MACE-MPA-0 (machine-learned potential) gives PtCu3Al4 (space group P4/mmm) an elastic constant C11 of 112.2 GPa, an elastic constant C12 of 133.5 GPa, an elastic constant C13 of 118.8 GPa, an elastic constant C33 of 201.7 GPa and an elastic constant C44 of 74.56 GPa. BEEF-vdW predicts that YGa (space group Cmcm) has a mean density of states in a window of roughly ±0.4 eV centred on E_F of 0.829 states/eV per atom. optB86b-vdW gives Hf2Mn3Fe (space group R-3m) (uniaxial [0001] strain of -1%) a magnetic moment of 0.55 μB per atom. HSEsol gives rhombohedral ZIS a computed band gap of 1.08 eV. In experiments on it, the band gap is 2.99 eV (single crystal, 91 K, optical absorption). SevenNet-l3i5 (machine-learned potential) gives LuNbS4 (space group C2/c) an arithmetic mean of the Voigt and Reuss shear moduli of 27.36 GPa, an E_Hill of 72.56 GPa, an isotropic Poisson ratio (VRH) of 0.326, a longitudinal sound velocity v_l (polycrystalline) of 4.533 km/s, a polycrystalline transverse sound velocity of 2.302 km/s and a θ_D^el of 277.4 K. OFR2 gives TlHfS2Cl (space group P21/m) a computed smallest direct gap of 1.457 eV. RPA@r2SCAN predicts that aluminum monoxycarbide (space group P-4m2) has a heat of formation of -1.50 eV per atom. DFT (r2SCAN) predicts that Ca4Mg (space group I4/m) has a heat of formation of -0.01 eV per atom. DFT (r2SCAN) predicts that Nb5Ga (space group P2/m) has a minimum first-shell distance around Nb of 2.779 Å and a d_max from Nb to its first coordination shell of 3.442 Å. M06 predicts that Ga3AlAs2Sb2 (space group Pmm2) has a computed band gap of 1.47 eV. r2SCANh predicts that lithium orthovanadate (space group I-42m) has a computed smallest direct gap of 5.457 eV. Experimentally, Li3VO4 (Pmn21) has an optical gap of 3.87 eV (single crystal, UV-visible transmission edge). DFT (r2SCAN) gives In4AlPAs4 (space group Imm2) (1.5 GPa) a mean atomic volume of 26.1 Å3/atom. DFT (r2SCAN) predicts that TaNi5 (space group Cmmm) (-0.75% biaxial strain in the (001) plane) has a mean atomic volume of 11.4 Å3/atom. DFT (LDA) gives InGaAl2P2Sb2 (space group P2) a conduction-band effective mass of 0.11 mₑ. HSE06+D3(BJ) gives Ga2TeS4 (space group C2/m) a heat of formation of -0.62 eV per atom. optB86b-vdW gives Au2HgSiS3Te (space group Cm) (remark: doubtful: it relaxed to a cell whose proportions differ from the given one's by over 8%) a mean atomic volume of 24.2 Å3/atom.